{"formula": "thortveitite-type In2Ge2O7", "sg": "C2/m", "case": "+3% biaxial strain in the (001) plane", "xc": "PBEsol", "lattice constant a [Å]": 6.858, "lattice constant b [Å]": 9.135, "lattice constant c [Å]": 4.829, "density [g/cm³]": 5.499, "mean distance to the nearest neighbour [Å]": 1.831, "shortest distance from Ge to its first shell of neighbours [Å]": 1.740, "experimental value": "In2Ge2O7 (C2/m): a = 6.647, b = 8.773, c = 4.918 Å (300 K, X-ray diffraction, on the paper's own axes)"}
{"formula": "InO3Sc", "sg": "R32, #155", "xc": "PBEsol", "lattice constant a [Å]": 5.408, "lattice constant c [Å]": 14.47, "density [g/cm³]": 5.649, "mean distance to the nearest neighbour [Å]": 2.096}
{"formula": "PbFe2TiO6", "sg": "R3", "case": "+0.5% biaxial strain in the (0001) plane", "xc": "PBEsol", "lattice constant a [Å]": 5.295, "lattice constant c [Å]": 13.98, "density [g/cm³]": 6.792, "mean distance to the nearest neighbour [Å]": 1.992, "shortest distance from Fe to its first shell of neighbours [Å]": 1.926, "longest distance from Fe to its first shell of neighbours [Å]": 2.137}
{"formula": "In2N4ScY", "sg": "R-3m, #166", "xc": "PBEsol", "lattice constant a [Å]": 3.314, "lattice constant c [Å]": 63.80, "density [g/cm³]": 6.886, "mean distance to the nearest neighbour [Å]": 2.314}
{"formula": "baddeleyite-type NOTa", "case": "uniaxial [001] strain of -3.6%", "xc": "r2SCAN", "lattice constant a [Å]": 5.003, "lattice constant b [Å]": 5.100, "lattice constant c [Å]": 5.008, "density [g/cm³]": 11.11, "mean distance to the nearest neighbour [Å]": 2.037, "shortest distance from Ta to its first shell of neighbours [Å]": 2.031, "experimental value": "NOTa (baddeleyite (monoclinic), P21/c): a = 4.967, b = 5.035, c = 5.183 Å (300 K, powder XRD, on the paper's own axes)"}
{"formula": "AgCu4NiSn2", "sg": "Amm2, #38", "xc": "PBEsol", "lattice constant a [Å]": 4.353, "lattice constant b [Å]": 5.516, "lattice constant c [Å]": 9.549, "density [g/cm³]": 9.532, "mean distance to the nearest neighbour [Å]": 2.631, "shortest distance from Ni to its first shell of neighbours [Å]": 2.649}
{"formula": "HfSe4Sn", "sg": "P-3m1, #164", "case": "pressurized to 6 GPa", "xc": "PBE+D3(BJ)", "lattice constant a [Å]": 3.674, "lattice constant c [Å]": 11.35, "density [g/cm³]": 7.672, "mean distance to the nearest neighbour [Å]": 2.654, "shortest distance from Hf to its first shell of neighbours [Å]": 2.645, "longest distance from Hf to its first shell of neighbours [Å]": 2.645}
{"formula": "IrPt3Si4", "sg": "Pm, #6", "case": "uniaxial [001] strain of -3%", "xc": "PBEsol", "lattice constant a [Å]": 5.491, "lattice constant b [Å]": 3.651, "lattice constant c [Å]": 5.771, "density [g/cm³]": 12.77, "mean distance to the nearest neighbour [Å]": 2.402, "shortest distance from Ir to its first shell of neighbours [Å]": 2.388}
{"formula": "GeLi2MnO5", "sg": "P4/nmm, #129", "xc": "PBE+U", "lattice constant a [Å]": 6.546, "lattice constant c [Å]": 4.521}
{"formula": "Co2GeSi", "sg": "P21", "case": "-0.5% biaxial strain in the (001) plane", "xc": "PBEsol", "lattice constant a [Å]": 4.462, "lattice constant b [Å]": 4.464, "lattice constant c [Å]": 4.517, "density [g/cm³]": 8.069, "mean distance to the nearest neighbour [Å]": 2.322, "shortest distance from Si to its first shell of neighbours [Å]": 2.308}
{"formula": "NbTe4W", "sg": "P-6m2, #187", "case": "-3% (0001) biaxial strain", "xc": "rev-vdW-DF2", "lattice constant a [Å]": 3.505, "lattice constant c [Å]": 14.23, "density [g/cm³]": 8.634, "mean distance to the nearest neighbour [Å]": 2.762, "shortest distance from W to its first shell of neighbours [Å]": 2.737, "longest distance from W to its first shell of neighbours [Å]": 2.737}
{"formula": "Mo2O12TeW", "sg": "Cm, #8", "case": "-0.5% (001) biaxial strain", "xc": "PBEsol", "lattice constant a [Å]": 10.64, "lattice constant b [Å]": 10.64, "lattice constant c [Å]": 3.878, "density [g/cm³]": 5.262, "mean distance to the nearest neighbour [Å]": 1.815, "shortest distance from W to its first shell of neighbours [Å]": 1.786}